Calculated properties

Q: What does PET-OMat-S+D3(BJ) (machine-learned potential) give for AlGaPSb (Pmm2) ((010)-plane biaxial strain: -2%) (remark: without LO-TO splitting)?
A: The highest optical phonon frequency at Γ is 414 cm-1.

Task: estimate the DFT (r2SCAN) result for Mn9Mg3O16 (C2).
Answer: total magnetic moment per atom 0.18 μB/atom

Task: estimate the DFT (PBE) result for TiSnN2 (R-3m) (external pressure of 15 GPa).
Answer: average Fermi velocity 2.717 10⁵ m/s

Task: estimate the DFT (LDA) result for Zn2CdMgO4 (Pm) (under uniaxial strain of +1% in the [001] direction).
Answer: volume per atom 12.5 Å³ per atom

Q: What does DFT (r2SCAN) give for TlSbSe2 (R-3m)?
A: The density is 6.983 g/cm3, the average nearest-neighbor distance is 2.991 angstrom, the unit-cell parameter a is 4.186 angstrom and the average nearest-neighbor distance at the 6-coordinate Sb site is 2.900 angstrom.

Task: estimate the DFT (PBE) result for HfZrNbN3 (Imm2) (-0.8% biaxial strain in the (001) plane).
Answer: DOS within ~0.2 eV of E_F 0.321 states/eV per atom, strain energy per atom 2.418 meV per atom and average in-plane normal stress (+ tensile, − compressive) -4.088 GPa

Q: What does DFT (PBEsol) give for inverse Heusler CoMn2Ge (F-43m) (under uniaxial strain of +1% in the [001] direction) (remark: doubtful)?
A: The density is 8.884 g/cm3, the average nearest-neighbor distance is 2.447 angstrom, the minimum distance from Co to its nearest neighbors is 2.447 angstrom, the maximum distance from Co to its first-shell neighbors is 2.447 angstrom and the average strain perpendicular to the loading direction is -0.412 %.

Task: estimate the LDA (VWN) result for rocksalt YSe (Fm-3m) (external pressure of 2 GPa).
Answer: DOS within ~0.2 eV of E_F 0.482 states/eV per atom and average Fermi velocity 8.661 10⁵ m/s

Q: What does optB88-vdW give for TiSiC2 (P3m1) (remark: doubtful: it includes the strain energy of another functional's geometry)?
A: The formation enthalpy is -0.26 eV/atom.

Q: What does PBE0@PBE give for W3MoS8 (P-6m2) (-4.5% biaxial strain in the (0001) plane, other dimensions held)?
A: The calculated minimum direct energy gap is 3.272 eV.
In the lab, Mo0.25W0.75S2 (alloy, P63/mmc) shows a band gap of 2.27 eV (1 layer, 300 K, scanning tunnelling spectroscopy).

Q: What does LAK give for SnMn3 (P63/mmc) (remark: doubtful)?
A: The DOS within ~0.2 eV of E_F is 0.649 states/eV per atom and the near-E_F spin polarization is -33.01 %.

Task: estimate the PBE+D3(BJ) result for Mo3NbS7Se (P3m1) (external pressure of 2 GPa).
Answer: volume change -3.306 %